compound & symmetry & case & method & result & lab value \\
\hline
YBiO$_2$Se & Cmcm & (100) plane strained biaxially by +2.4% & r²SCAN & hole mass (harmonic mean over directions) 0.636 m_e; energy relative to the unstrained cell 10.25 meV/atom; mean in-plane stress, positive in tension 3.658 GPa & - \\
Cu$_2$CdSiS$_2$Se$_2$ & Fmm2 & - & MACE-MPA-0 (machine-learned potential) & shear modulus (Hill average) 22.73 GPa; Young's modulus (Hill average) 60.79 GPa; Poisson's ratio (Hill average) 0.337; longitudinal speed of sound in a polycrystal 4.413 km/s; transverse speed of sound in a polycrystal 2.187 km/s; elastic Debye temperature 263.3 K & - \\
Lu$_2$S$_3$ (lutetium sulfide) & Pnma & +2% strain along [001], no Poisson relaxation & HSEsol & computed band gap 1.52 eV & unstrained Lu2S3 (R-3c): band gap = 3.2 eV \\
cubic titanium disulfide & Fd$\bar{3}$m & - & PET-MAD-S 1.6 (machine-learned potential) & formation energy -1.52 eV per atom & TiS2 (A (low-temperature solid), P-3m1): formation enthalpy = -407.1 kJ/mol (298 K) \\
NbVO$_5$ & P4/nmm & - & HSE06 & computed smallest direct gap 3.048 eV & - \\
ScGa$_2$BN$_4$ & R3m & - & PBEsol & hole mass (harmonic mean over directions) 0.662 m_e & - \\
TaRhCoZn & F$\bar{4}$3m & (110) plane strained biaxially by +3.6% & TM & net magnetic moment 0.26 μB per atom & - \\
SrN$_6$ & Fddd & - & PBEsol+D3(BJ) & volume 14.2 Å³ per atom & - \\